First-principles data

Ta3NbO10 in Pmm2, +0.5% biaxial strain in the (001) plane; DFT (PBE); effective mass of electrons 0.59 mₑ
hexagonal WS2 in P6_3/mmc, no. 194, +0.75% [1-100] uniaxial strain; GFN1-xTB (tight binding) (remark: doubtful); effective mass of electrons 0.58 mₑ
monoclinic GaB4P5 in Cm, no. 8, [001]–[010] shear strain: +1.2%; DFT (PBE) (remark: doubtful); effective mass of electrons 0.33 mₑ
trigonal Mg4S3Te in P3m1, no. 156; DFT (PBEsol); effective mass of electrons 0.24 mₑ
orthorhombic GeSi11 in Pmm2, no. 25; DFT-LDA (remark: doubtful); effective mass of electrons 0.26 mₑ
monoclinic HfMgSi2O7 in C2, no. 5; DFT (PBEsol); effective mass of electrons 0.63 mₑ
trigonal AlGa2N3 in P3m1, no. 156; PW91; effective mass of electrons 0.23 mₑ
wurtzite ZnSe; WC; effective mass of electrons 0.08 mₑ; vs measured: ZnSe (F-43m): electron mass = 0.14 m_e (298 K)
Bi4S3Te3, freestanding sheet, under an in-plane biaxial strain of +1.6%; PBE+D3(BJ); effective mass of electrons 0.13 mₑ
BaCaTi2O6 in P4/mmm, +5.4% shear strain between [110] and [001]; DFT (PBE); effective mass of electrons 0.61 mₑ
orthorhombic AgLiSiO3 in Pmm2, no. 25; DFT (PBE); effective mass of electrons 0.48 mₑ
gamma-Ge3N4; PBE+D3; effective mass of electrons 0.17 mₑ
B1 RbBr, ε_biax = +1.5% in the (110) plane; DFT-LDA; effective mass of electrons 0.34 mₑ
orthorhombic Zn4Te2SSe in Amm2, no. 38, at 4 GPa; TASK; effective mass of electrons 0.23 mₑ
monoclinic Zn6CdMgO8 in Cm, no. 8; DFT-LDA; effective mass of electrons 0.16 mₑ
orthorhombic Al2Ga2SbAs3 in Fmm2, no. 42, [001]–[010] shear strain: +3.6%; DFT (PBEsol); effective mass of electrons 0.13 mₑ
monoclinic Ga3In2P5 in C2, no. 5; DFT (PBEsol); effective mass of electrons 0.09 mₑ
monoclinic Al3YIn2N6 in Cm, no. 8, ε_biax = +1% in the (001) plane; DFT (PBEsol); effective mass of electrons 0.20 mₑ
rhombohedral LiInH2F2 in R3m, no. 160, at 4 GPa; DFT (PBEsol); effective mass of electrons 0.48 mₑ
WMoSe2Te2 in P3m1, +2.25% biaxial strain in the (0001) plane; PBE+D3(BJ) (remark: doubtful); effective mass of electrons 0.54 mₑ
Ca2ScNbO6 in P4/mmm; r2SCAN meta-GGA (remark: doubtful); effective mass of electrons 0.45 mₑ
zinc-blende GaAs in F-43m; PBEsol+D3(BJ); effective mass of electrons 0.02 mₑ; vs measured: electron mass = 0.067 m_e (zinc blende, literature value)
Ga4TeSe2S in P3m1, +0.5% uniaxial strain along [11-20]; PBE+D3(BJ); effective mass of electrons 0.11 mₑ
GeSi2N4 in Pm, +1.6% biaxial strain in the (001) plane, other dimensions held; GFN1-xTB (tight binding); effective mass of electrons 0.83 mₑ